formula & space group & case & method & remark & result & experimental value \\
\hline
AgSnF$_{6}$ & P$\bar{1}$ & - & harmonic phonons (r2SCAN+U, with PBEsol+U's Born charges) & - & lowest optical phonon at Γ (negative if imaginary) by r2SCAN+U 95 cm⁻¹; highest phonon at Γ without the LO shift by r2SCAN+U 600 cm⁻¹; lowest phonon among the waves that double the cell (negative if imaginary) by r2SCAN+U 29 cm⁻¹; most imaginary phonon (negative, or 0 if there is none) by r2SCAN+U 0 cm⁻¹; top of the phonon spectrum by r2SCAN+U 645 cm⁻¹; mean phonon frequency by r2SCAN+U 262 cm⁻¹ & - \\
Dy$_{3}$Ga$_{4}$ & Immm & - & r2SCAN & 4f levels left out & computed band gap 0.00 eV & - \\
Y$_{3}$ThBi$_{4}$ & Cmmm & - & r2SCAN & - & energy of formation -1.04 eV/atom & - \\
YRhGa$_{3}$Ge & Cmcm & - & r2SCAN & - & density 7.30 g/cm³; cohesive energy 4.29 eV/atom; states at Fermi level 0.212 per eV per atom & - \\
MnPd$_{4}$(100) surface & Cmmm & - & r2SCAN & - & surface energy 1.75 J/m2 & - \\
BiP$_{5}$ & P2$_{1}$ & - & r2SCAN & - & density 4.48 g/cm³; cohesive energy 3.17 eV/atom; states at Fermi level 0.01 per eV per atom & - \\
Zn$_{3}$Al$_{2}$Te$_{6}$ & R3 & - & r2SCAN+rVV10 & - & net moment 0.00 μB/atom & - \\
Sc2NiAs & P21/m & (111) surface, no spin & PBEsol & - & surface energy 1.24 J/m2 & - \\
CaFeV(P$_{2}$O$_{7}$)$_{2}$ & P1 & - & r2SCAN+U & - & energy of formation -2.56 eV/atom & - \\
Hf$_{3}$SnO & Cmcm & - & r2SCAN & - & density 12.76 g/cm³; energy above competing phases 170 meV/atom; cohesive energy 6.29 eV/atom; states at Fermi level 0.48 per eV per atom & - \\
CaCu2V2O8 & P-1 & - & r2SCAN+U & - & computed band gap 1.93 eV & - \\
Ga4Bi3As & P-43m & - & r2SCAN+rVV10 & - & shear modulus 28 GPa; Young's modulus 70 GPa & - \\
Hg$_{2}$GeSe$_{4}$ & I$\bar{4}$ & - & GLLB-SC & - & computed excess of the least direct gap over the band gap in GLLB-SC 0.00 eV & - \\
Sr3Ga2O6 & I4/mmm & temperature: 300, grain: 20 & r2SCAN & - & lattice thermal conductivity in its best direction at 300 K by the Boltzmann equation in r2SCAN 6.22 W/(m K); mean lattice thermal conductivity with one isotope of each element at 300 K by the Boltzmann equation in r2SCAN 5.67 W/(m K); share of the heat-carrying phonons' scattering that is by four-phonon collisions at 300 K by the Boltzmann equation in r2SCAN 7.1 %; free path beyond which half of the heat is carried at 300 K by the Boltzmann equation in r2SCAN 16.8 nm; lattice thermal conductivity along a at 300 K by the Boltzmann equation in r2SCAN 6.22 W/(m K); lattice thermal conductivity along b at 300 K by the Boltzmann equation in r2SCAN 6.22 W/(m K) & - \\
BiNiTe & P2$_{1}$3 & - & r2SCAN+rVV10 & - & bulk modulus 86 GPa & - \\
defect chalcopyrite CdGa2S4 & I-4 & - & HSE06 & - & computed least direct gap 3.31 eV; computed band gap with spin-orbit coupling 3.28 eV & smallest direct gap = 3.25 eV (thiogallate, 300 K, forbidden transition, optical), band gap = 3.44 eV (298 K, direct; nature of gap disputed, absorption) \\
Ba$_{3}$O$_{2}$ & I4$_{1}$md & - & r2SCAN, intrinsic part, bands filled at 300 K & - & spin Hall conductivity in r2SCAN with the spin along its own flow 3 ħ/e S/cm; spin Hall conductivity in r2SCAN 3 ħ/e S/cm & - \\
ScNb2O6 & P21/c & - & r2SCAN & the magnetic order is undecided & largest atomic moment 0.31 μB; magnetisation 0.11 T; size of the spin polarisation at Fermi level 73 %; lead of parallel spins over the best other order 0.0 meV per magnetic atom & - \\
triclinic Rb-feldspar (RbAlSi$_{3}$O$_{8}$) & - & - & r2SCAN & - & density-of-states mass of the electrons 0.49 mₑ; density-of-states mass of the holes 9.50 mₑ; electrons' least distance to the next band, among the states near their edge 2.40 eV; electron mass in the lightest direction 0.49 mₑ; electron mass in the heaviest direction 0.50 mₑ; distance from the electrons' edge to the other spin's 0.00 eV & - \\
MgVO$_{3}$ & Cmcm & - & r2SCAN+U with independent particles and r2SCAN+U's gap, where absorption reaches 1 per μm & - & photon energy at which absorption reaches 1 per μm 2.64 eV & - \\
rutile-type silica & - & temperature: 300, grain: 20, mass of: Si, mass: 103.3 & Boltzmann equation in the hybrid HSE06, with Si's mass set to 103.3 & - & share of the lattice thermal conductivity that is tunnelling between modes at 300 K by the Boltzmann equation in HSE06, with one element's mass changed 0.34 %; share of the heat-carrying phonons' scattering that is by four-phonon collisions at 300 K by the Boltzmann equation in HSE06, with one element's mass changed 2.3 %; free path beyond which half of the heat is carried at 300 K by the Boltzmann equation in HSE06, with one element's mass changed 70.8 nm; lattice thermal conductivity along a at 300 K by the Boltzmann equation in HSE06, with one element's mass changed 50.71 W/(m K); lattice thermal conductivity along b at 300 K by the Boltzmann equation in HSE06, with one element's mass changed 50.71 W/(m K); lattice thermal conductivity along c at 300 K by the Boltzmann equation in HSE06, with one element's mass changed 86.81 W/(m K) & - \\
K$_{2}$HfO$_{3}$ & P6$_{3}$/mcm & - & G0W0 from r2SCAN (with r2SCAN's spin-orbit coupling added) & - & computed least direct gap by G0W0 with spin-orbit coupling 6.50 eV; computed excess of the least direct gap over the band gap by G0W0 with spin-orbit coupling 0.00 eV & - \\
zirconium oxysulfide (ZrOS) & P2$_{1}$3 & (111)-oriented surface & r2SCAN & - & surface energy 0.86 J/m2 & - \\
Zr$_{3}$Sb(110) surface & I$\bar{4}$ & - & r2SCAN & - & surface energy 1.45 J/m2 & - \\
nickel tungstate (NiWO$_{4}$) & P2/c & - & r2SCAN+U & without LO-TO splitting & top optical phonon 893 cm-1 & highest zone-centre phonon = 892 cm⁻¹ (monoclinic wolframite, single crystal, 300 K, polarized Raman scattering) \\
CdAlSbTe & R3m & - & r2SCAN+rVV10 & - & lattice thermal conductivity along a at 300 K by the Boltzmann equation in r2SCAN 9.09 W/(m K); lattice thermal conductivity along b at 300 K by the Boltzmann equation in r2SCAN 9.09 W/(m K); lattice thermal conductivity along c at 300 K by the Boltzmann equation in r2SCAN 6.57 W/(m K); free path beyond which half of the heat is carried at 300 K by the Boltzmann equation in r2SCAN 53.9 nm; mean lattice thermal conductivity with one isotope of each element at 300 K by the Boltzmann equation in r2SCAN 8.40 W/(m K); share of the heat-carrying phonons' scattering that is by four-phonon collisions at 300 K by the Boltzmann equation in r2SCAN 20.9 % & - \\
MnMoTeO$_{6}$ & P2$_{1}$2$_{1}$2 & - & r2SCAN+U+rVV10 & - & volume 13.3 Å³/atom & - \\
MgGaO(BO3) & Pnma & - & r2SCAN & - & lattice thermal conductivity in its best direction at 300 K by the Boltzmann equation in r2SCAN 10.36 W/(m K) & - \\
hexagonal niobium diboride(11$\bar{2}$2) surface & - & - & r2SCAN & - & surface energy 2.02 J/m2 & - \\
Ba$_{3}$Lu$_{2}$O$_{5}$Te & P4/mmm & - & r2SCAN & - & shear modulus 42 GPa; Young's modulus 106 GPa & - \\
Cu2SnTe2S & Imm2 & - & PBEsol & - & density 5.90 g/cm³; states at Fermi level 0.19 per eV per atom & - \\
Ti$_{2}$InN MAX phase & - & - & anisotropic Eliashberg theory in r2SCAN & - & superconducting temperature by anisotropic Eliashberg theory in r2SCAN 1.8 K & superconducting temperature = 7.3 K (Cr2AlC type, polycrystal, resistivity) \\